DFT results

At the rVV10 level, Xe (space group Im-3m) (at 2 GPa) shows a mean electron effective mass of 0.31 m_e. At the DFT (LDA) level, hexagonal close-packed titanium (sheared by +2.25% between the [0001] and [11-20] axes) shows a mean Fermi velocity of 2.444 10⁵ m/s. At the LAK level, Sc3TlO (space group Pm-3m) shows a density of states within about 0.2 eV of the Fermi level of 0.689 states/eV per atom. According to DFT (PBEsol), HfAu2BaSe4 (space group I222, #23) (keeping the BaAg2HfSe4 lattice) has a mean distance to the nearest neighbour of 2.599 Å and a mean distance from the Au site to its 5 nearest neighbours of 2.739 Å. According to DFT (PBEsol), GeBi2Te4 (space group I-4m2, #119) has a volume of 32 Å³/atom. Experiment gives GeBi2Te4 (R-3m) a volume of 29.61 Å³/atom (diffraction). According to LDA+SOC, Heusler TiCo2Al (space group Fm-3m) (+1% uniaxial strain along [001]) has a density of states within about 0.2 eV of the Fermi level of 0.800 states/eV per atom, a largest spin moment on one atom of 0.326 μB and a largest orbital moment on one atom, in size of 0.005 μB. Experimentally, unstrained TiCo2Al (Fm-3m) has an ordered moment of 0.35 μB (for Co). At the PET-OMat-S (machine-learned potential) level, FeNi5 (space group P-62m) shows a shear modulus (Hill average) of 85.33 GPa, a Young's modulus (Hill average) of 221.0 GPa, an elastic constant C11 of 307.9 GPa, an elastic constant C12 of 131.8 GPa, an elastic constant C13 of 98.72 GPa and an elastic constant C33 of 342.2 GPa. According to rev-vdW-DF2, ZrTeSe4 (space group C2/m, #12) has a bulk modulus of 31 GPa. According to DFT (r2SCAN), ordered Hf0.75Zr0.25O2 (space group P-4m2, #115) (-2% (001) biaxial strain) has a mean in-plane stress, positive in tension of -13.13 GPa. According to PET-OMat-S (machine-learned potential), PtTi2SiGe (space group Immm, #71) has a formation energy of -0.8 eV/atom. According to HISS, Cr2Nb2CN2 (space group Imm2, #44) has a largest spin moment on one atom of 2.755 μB. According to DFT (r2SCAN), CuGeO3 (space group R3c) has a density of states within about 0.2 eV of the Fermi level of 0.417 states/eV per atom, a spin polarisation near the Fermi level of -100 % and a largest spin moment on one atom of 0.645 μB.